Simulation summary

Q: What does PET-OMAD-S+D3(BJ) (machine-learned potential) give for WAlO4 [No. 12] (-2% biaxial strain in the (001) plane)?
A: The lowest optical phonon frequency at Γ (imaginary shown as negative) is 131.9 1/cm.

Q: What does DFT-r2SCAN give for Ba2LaNbO6 [No. 87] (+0.8% uniaxial strain along [100])?
A: The V/N is 16.2 Å³ per atom.
When unstrained Ba2LaNbO6 (C2/m) is measured, the volume is 15.61 Å³/atom (300 K, diffraction).

Q: What does DFT-PBEsol give for beta-silver aluminate?
A: The formation energy per atom is -1.88 eV per atom.

Task: estimate the DFT-r2SCAN result for CsAuZnTeSe [C2/m].
Answer: average electron effective mass 0.33 m_0

Task: estimate the DFT-r2SCAN result for KZrPO5 [C2/c].
Answer: theoretical minimum direct energy gap 4.430 eV

Task: estimate the DFT-r2SCAN result for La3FeNiAu2 [No. 8] (remark: not the ground state).
Answer: near-Fermi-level density of states (DOS, window half-width ≈ 0.4 eV) 0.801 states/eV per atom, spin polarization near the Fermi level -19.91 % and highest spin moment of any atom 2.742 μB

Task: estimate the DFT-PBEsol result for VRu2Zn [No. 123] (at 12 GPa).
Answer: V/N 12.5 Å³ per atom

Task: estimate the DFT (LDA) result for Al6Si5 [No. 167].
Answer: theoretical band gap Eg 0.50 eV

Task: estimate the DFT (LDA) result for Nb3Pd [No. 223] (remark: without LO-TO splitting).
Answer: top zone-centre optical mode 265 1/cm

Task: estimate the HISS result for HfSe3 [P21/m].
Answer: theoretical minimum direct energy gap 1.646 eV

Task: estimate the DFT-PBEsol result for Ga3N2P [No. 119].
Answer: formation energy per atom -0.33 eV per atom

Q: What does SevenNet-l3i5+D3(BJ) (machine-learned potential) give for RbNa2LaI6 [No. 146]?
A: The bulk modulus is 14 GPa.

Q: What does r2SCAN+D4 give for lithium cesium sulfate (CsLiSO4) [No. 216] (on the lattice of CsLiSeO4)?
A: The theoretical band gap Eg is 5.63 eV.

Task: estimate the DD-r2SCANH result for ordered In0.5Al0.5N [No. 156] (+0.8% uniaxial strain along [1-100]).
Answer: theoretical band gap Eg 2.39 eV
When In0.5Al0.5N (alloy, wurtzite, P63mc) is measured, the optical gap is 2.56 eV (film, sputtered on sapphire, degenerate n-type 10^20-10^21 cm-3, Burstein-Moss shifted).

Task: estimate the DFT-PBEsol result for MgZn3SSe3 [No. 25].
Answer: static k value 9.3

Task: estimate the DFT-r2SCAN result for Mn2InC2 [No. 65] (remark: not the ground state).
Answer: near-Fermi-level density of states (DOS, window half-width ≈ 0.2 eV) 0.349 states/eV per atom, spin polarization near the Fermi level 9.39 % and highest spin moment of any atom 3.666 μB